α-quartz SiO2 (P3121, trigonal), (0001) surface plane, 9.2 Å film by HSE06@PBE → conduction band minimum below the vacuum level 4.3 eV [experiment: SiO2 (amorphous): electron affinity 0.9 eV (298 K)]
K2NaSb (P63mc) by DFT-PBEsol → effective mass of electrons 0.09 m0
wurtzite MgO (P63mc), (11-20) surface, 5.0 Å film by DFT-PBEsol → conduction band minimum below the vacuum level 2.6 eV [experiment: MgO (Fm-3m): electron affinity 1 eV]
Sb, (11-20)-oriented film, about 11 Å thick, with As for the outermost Sb by DFT-PBEsol → conduction band minimum below the vacuum level 4.7 eV
L12 PdAu3 by EAM (force field) → atomic volume 16 A^3/atom
Mo2Se3Te (P3m1), neutral Se vacancy (site 3 of 3), 24-atom cell, from the pure elements by DFT (LDA) → defect formation energy 3.4 eV
Ga5P2As3 (R3m, rhombohedral), (11-20) surface plane, 5.9 Å film by DFT (r2SCAN) → calculated smallest direct gap 0.809 eV [experiment: bulk GaAs0.6P0.4 (alloy, F-43m): band gap 1.91 eV (300 K)]
wurtzite AlAs (P63mc) by HSE06@PBE → calculated widest band gap in the vicinity of the Fermi level 2.382 eV, calculated energy of the lowest unoccupied state relative to the highest occupied state 2.382 eV [experiment: AlAs (F-43m): band gap 2.16 eV (298 K)]
AlBN2 (P3m1), (11-20) surface, 4.3 Å film by DFT-PBEsol → surface energy γ 1.6 J/m2
pucherite (BiVO4), neutral bismuth antisite on the vanadium site, 48-atom cell by hybrid DFT (HSE06) → calculated widest band gap in the vicinity of the Fermi level 3.043 eV, calculated energy of the lowest unoccupied state relative to the highest occupied state 3.043 eV
GeP (C2/m, monoclinic), free-standing 2D crystal, 3 layers by PBE+D3(BJ) → average nearest-neighbor distance 2.358 Å, thickness excluding van der Waals radii 16.85 Å, mean layer spacing 5.970 Å
hexagonal close-packed Ir, (10-10) surface plane, 7.1 Å film by DFT-PBE → workfunction 5.4 eV [experiment: Ir (Fm-3m): work function 5.46 eV]